Simulation summary

As2 Sc3 in R3̄m, #166 was studied in LDA, where its ΔE_f equals -1.1 eV atom⁻¹.

Al1 Mo1 Zn2 in P4/mmm, #123 (+1.5% shear strain between [100] and [001]) was studied in PET-OMAD-S (machine-learned potential), where its energy relative to the unstrained structure equals 1.048 meV per atom and its shearing stress equals 1.570 GPa.

Fe2 Na1 Se4 Tl1 in C2, #5 was studied in PBE0 (remark: doubtful), where its calculated E_g^dir equals 2.449 eV.

Cu1 Sn1 Ti1 in P6₃mc, #186 was studied in MS2, where its D(E) averaged from about 0.2 eV below to about 0.2 eV above E_F equals 0.523 states/eV per atom.

Au1 Cs5 O2 Te1 in P4/mmm, #123 was studied in r²SCAN (remark: doubtful), where its average electron effective mass equals 1.04 m₀.

Al3 As6 Ga4 P1 in R3m, #160 (-1.5% uniaxial strain along [0001]) was studied in HSE, where its calculated E_g^dir equals 1.751 eV, its energy relative to the unstrained structure equals 2.278 meV per atom and its uniaxial stress σ (positive in tension) equals -2.155 GPa.

Al3 Si1 Sr1 in I4mm, #107 was studied in HISS, where its calculated electronic band gap equals 0.0 eV.

Ag2 Al1 Ga1 O4 in I4̄, #82 was studied in r²SCAN, where its volume equals 13 A^3/atom.

Within GGA-PBEsol, GeHfN2O in Cm is found to have a static ε_r of 8.

Within MACE-MPA-0 (machine-learned potential), YScPt4Zn6 in Immm is found to have a volume of 17 A^3/atom.

Within HSE, Hf2 Mn1 Rh1 in P4/mmm, #123 (remark: doubtful: it includes the strain energy of another functional's geometry) is found to have a ΔE_f of -0.4 eV atom⁻¹.

Bi2 Mg2 Sr1 in I4/mmm, #139 (-2% biaxial strain in the (001) plane) was studied in HSE (remark: without LO-TO splitting), where its maximum zone-center phonon frequency (no LO-TO splitting) equals 261 cm⁻¹.

KMg4Sb3 in P4/mmm was studied in LDA, where its hole eff. mass (directional harmonic avg.) equals 0.409 m₀, its single-crystal elastic constant C11 equals 66.45 GPa, its single-crystal elastic constant C12 equals 12.68 GPa, its single-crystal elastic constant C13 equals 11.82 GPa and its single-crystal elastic constant C33 equals 44.10 GPa.

Within MACE-MPA-0 (machine-learned potential), Er1 Rb1 Te2 in R3̄m, #166 is found to have a single-crystal elastic constant C44 of 15.04 GPa, a Poisson's ratio (Voigt–Reuss–Hill average) of 0.250, a longitudinal wave speed c_L in a polycrystal of 2.893 km s⁻¹, an isotropic aggregate V_S of 1.671 km s⁻¹ and a Debye temperature derived from elastic moduli of 165.0 K.

Ca2 Ni1 Rh3 in R3̄m, #166 (+2% uniaxial strain along [1-100], other dimensions held) was studied in PET-OMat-S (machine-learned potential) (remark: without LO-TO splitting), where its maximum zone-center phonon frequency (no LO-TO splitting) equals 240 cm⁻¹.

In the lab, Cu3 Pt1 (Pm-3m) shows a formation enthalpy of -43.2 kJ/mol, or -0.112 eV per atom. Cu3 Pt1 in I4/mmm, #139 was studied in PET-OMat-S (machine-learned potential), where its ΔE_f equals -0.1 eV atom⁻¹.